When Al4PAsSb2 [P3m1] is calculated with DFT-PBEsol (remark: doubtful: the gap is so narrow that the bands may be inverted), the electron effective mass is 0.21 m₀.

When ScGaAl2Se6 [R3] is calculated with DFT-PBEsol, the hole effective mass (harmonic mean over directions) is 0.779 m₀.

When t-zirconium oxide (uniaxial strain ∥ [001]: +1%) is calculated with rigid-ion Morse (force field) (remark: doubtful), the strain energy per atom is 2.158 meV per atom and the tension-positive uniaxial stress is 6.263 GPa.

When K2ZnO2 [Immm] is calculated with HSE06@PBE, the theoretical band gap Eg is 2.00 eV.

We ran DFT (LDA) on HgCd2S2Se [P3m1] and found that its B0 is 61 GPa.

We ran DFT-PBE on a two-dimensional crystal of CuTe2Cl (biaxial strain ε∥ = +3.6%) and found that its strain energy per atom is 8.853 meV per atom and its mean in-plane 2D stress (positive = tensile) is 0.704 N/m.

When In2BSb3 [I-4m2] is calculated with DFT (r2SCAN), the theoretical band gap Eg is 0.00 eV.

When W3ReSe8 [P-6m2] (uniaxial strain ∥ [11-20]: -0.8%) is calculated with DFT (LDA), the net magnetization is 0.00 Bohr magnetons per atom.

When In2GaAlSe6 [R3] is calculated with DFT-PBEsol, the formation energy from the elements is -0.53 eV per atom.

We ran PW91 on KMgSb [P4/nmm] and found that its V/N is 32.6 Å^3/atom. Experimentally, KMgSb (P4/nmm) has a volume of 31.65 Å³/atom (diffraction).

We ran DFT-PBEsol on wurtzite lanthanum nitride and found that its isotropic shear modulus μ (Hill approximation) is 19.85 GPa, its Young's modulus (Voigt–Reuss–Hill average) is 55.53 GPa, its C11 is 132.2 GPa, its C12 is 105.4 GPa and its C13 is 82.26 GPa.

We ran DFT-PBE on CaAgZn2 [Fm-3m] and found that its lowest zone-center optical phonon frequency (negative if imaginary) is 109.7 cm^-1.

When B2 platinum manganese is calculated with DFT-PBEsol (remark: not the ground state; without LO-TO splitting), the maximum zone-center phonon frequency (no LO-TO splitting) is 207 cm^-1.

We ran PBE+D3(BJ) on ordered SnS1.25Se0.75 [Cm] (uniaxial strain ∥ [010]: -3%) and found that its electron effective mass is 0.35 m₀.

We ran DFT-PBE on Tb3Ni3Ge4 [I-43d] and found that its V/N is 18.7 Å^3/atom.

We ran DFT (LDA) on MgBe2N2 [P-3m1] and found that its theoretical band gap Eg is 4.07 eV.

We ran DFT-PBE on SnSi3C2Ge2 [Cm] ((010) plane strained biaxially by +1%) and found that its unit-cell edge length a is 16.48 angstrom, its cell length b is 3.048 angstrom, its unit cell dimension c is 5.357 angstrom, its density is 4.627 g/cm³, its mean nearest-neighbour (NN) spacing is 2.098 angstrom and its shortest Ge–neighbor distance in the first coordination shell is 2.515 angstrom.

When LiBSiS4 [I-4] is calculated with SevenNet-l3i5 (machine-learned potential), the B0 is 43 GPa.

We ran DFT (r2SCAN) on palmierite-type Sr3P2O8 and found that its V/N is 12.8 Å^3/atom. When Sr3P2O8 (R-3m) is measured, the volume is 12.69 Å³/atom (diffraction).

We ran MACE-MPA-0 (machine-learned potential) on K2AgSbI6 [Fm-3m] (P = 2 GPa) and found that its V/N is 39.9 Å^3/atom.

When Cd4SSeTe2 [Pm] is calculated with SevenNet-0 (machine-learned potential), the lowest zone-center optical phonon frequency (negative if imaginary) is 25.71 cm^-1.

When Hf2TaNbC4 [C2/m] ((001) plane strained biaxially by +3%) is calculated with DFT (r2SCAN), the density of states within about 0.2 eV of the Fermi energy is 0.299 states/eV per atom, the strain energy per atom is 39.78 meV per atom and the half-trace of the in-plane stress tensor (compression negative) is 17.14 GPa.

When Ni8SiGe3 [P-6m2] is calculated with SevenNet-0 (machine-learned potential), the V/N is 11.6 Å^3/atom.

We ran DFT-PBEsol on K4As3 [Cmcm] and found that its density of states within about 0.4 eV of the Fermi energy is 0.278 states/eV per atom.